In experiments on SrMoO4 (I41/a), the highest zone-centre phonon is 888 cm⁻¹ (spontaneous Raman). When scheelite-type SrMoO4 (I41/a) is calculated with AM05 (remark: without LO-TO splitting), the highest-frequency Γ mode without LO–TO splitting is 887 cm-1.

As measured, NiTiO3 (R-3) has a highest zone-centre phonon of 705 cm⁻¹ (powder, Raman spectroscopy). When ilmenite NiTiO₃ is calculated with r2SCAN+D3 (remark: without LO-TO splitting), the highest-frequency Γ mode without LO–TO splitting is 701 cm-1.

When Rb2ZrF6 (P-3m1) is calculated with optB86b-vdW (remark: without LO-TO splitting), the highest-frequency Γ mode without LO–TO splitting is 566 cm-1.

Measurements on Zn (P63/mmc) find a highest zone-centre phonon of 4.57 THz (hcp, 80 K, Γ3+ mode). When hexagonal close-packed Zn is calculated with optB88-vdW (remark: without LO-TO splitting), the highest-frequency Γ mode without LO–TO splitting is 106 cm-1.